Simulation summary

Ba3Mn2FeO9 (P3m1), -0.75% biaxial strain in the (0001) plane by BEEF-vdW -> net magnetic moment 0.3 μB per atom
RbCo3O6 (C2/m) by SevenNet-l3i5 (machine-learned potential) -> volume 14 Å³ per atom
Sc$_2$Rh$_4$ZnAl (R$\bar{3}$m), keeping the Sc$_2$Rh$_4$ZnSn lattice by DFT-PBEsol -> elastic constant C33 232.7 GPa, elastic constant C44 65.81 GPa, Poisson's ratio (Hill average) 0.294, longitudinal speed of sound in a polycrystal 5.329 km/s, transverse speed of sound in a polycrystal 2.878 km/s, elastic Debye temperature 385.6 K
LaFCl$_2$ (P6$_3$/mmc), (0001) in-plane biaxial strain of +0.8% by vdW-DF-C09 (remark: doubtful: it relaxed to a cell whose proportions differ from the given one's by over 8%) -> volume 23 Å³ per atom
L12 Cu$_3$Ag (Pm$\bar{3}$m) by DFT-r2SCAN -> volume 13 Å³ per atom
Sn7Se6Te (C2/m) by DFT-PBEsol -> formation energy -0.4 eV per atom
La2WO6 (Pmn21), -2.25% biaxial strain in the (001) plane, other dimensions held by DFT-r2SCAN (remark: without LO-TO splitting) -> highest zone-center phonon frequency 913 cm⁻¹
In$_3$PAs$_2$ (P$\bar{3}$m1) by PET-OMat-S (machine-learned potential) -> elastic constant C44 32.32 GPa, Poisson's ratio (Hill average) 0.359, longitudinal speed of sound in a polycrystal 3.561 km/s, transverse speed of sound in a polycrystal 1.669 km/s, elastic Debye temperature 197.0 K
HfTaGaC (P$\bar{3}$m1) by DFT-PBEsol -> density of states within about 0.2 eV of the Fermi level 0.279 states/eV per atom
MnRuBr$_6$ (C2/m), (010) in-plane biaxial strain of -2.4%, no out-of-plane cell relaxation by rev-vdW-DF2 -> net magnetic moment 0.7 μB per atom
Nb$_4$Mo$_3$Ru$_2$ (P$\bar{3}$m1) by DFT-HSE06 -> density of states within about 0.2 eV of the Fermi level 0.469 states/eV per atom
YGeTeO$_6$ (P312) by DFT-r2SCAN -> density 5.665 g/cm³, mean distance to the nearest neighbour 1.969 Å, lattice constant a 5.175 Å, lattice constant c 4.868 Å, mean distance from the Y site to its 6 nearest neighbours 2.309 Å
MoMn$_2$Al$_5$ (I4/mmm) by DFT-HSE06 -> density of states within about 0.2 eV of the Fermi level 0.299 states/eV per atom, spin polarisation near the Fermi level -15.39 %, largest spin moment on one atom 3.650 μB
LuMn2Sn2 (I4/mmm), -4.5% biaxial strain in the (100) plane by DFT-PBEsol (remark: not the ground state) -> net magnetic moment 0.0 μB per atom
ScVTa2O8 (P2), +3% biaxial strain in the (001) plane by DFT-PBEsol -> calculated band gap 0.0 eV
ZrPd$_2$NiSi$_4$ (Pm), (100) in-plane biaxial strain of +0.75% by DFT-r2SCAN -> volume 15 Å³ per atom
V5W2Cr (I4/mmm), at 12 GPa by DFT-r2SCAN -> change in volume -4.584 %
Ru2As2TeSe (P-1) by MS-B86bl (remark: doubtful) -> hole mass (harmonic mean over directions) 0.501 m_e
Cd2ZnSe2Te (I-4m2) by DFT-PBEsol -> lattice constant a 4.285 Å, lattice constant c 18.29 Å, density 5.694 g/cm³, mean distance to the nearest neighbour 2.587 Å
Ga$_2$TeSe$_4$ (I4/m), under uniaxial strain of +2% in the [001] direction, other dimensions fixed by DFT-r2SCAN -> hole mass (harmonic mean over directions) 1.171 m_e, energy relative to the unstrained cell 2.543 meV/atom, uniaxial stress, positive in tension 1.626 GPa
TiNiSi$_3$ (Cmmm) by PET-OMat-S (machine-learned potential) -> volume 14 Å³ per atom
hcp Hf (P63/mmc) by DFT-r2SCAN -> volume 22 Å³ per atom [experiment: volume = 22.35 Å³/atom (diffraction)]
PtNiSi$_2$ (Pm), (001) in-plane biaxial strain of -0.8% by SevenNet-l3i5 (machine-learned potential) -> energy relative to the unstrained cell 0.998 meV/atom, mean in-plane stress, positive in tension -1.450 GPa
monoclinic Cu₄Ge₂SSe₄Te (Cm), -1% biaxial strain in the (010) plane by DFT-HSE06 -> lattice constant a 6.812 Å, lattice constant b 11.92 Å, lattice constant c 12.93 Å, density 5.535 g/cm³, mean distance to the nearest neighbour 2.363 Å, shortest distance from Te to its first shell of neighbours 2.533 Å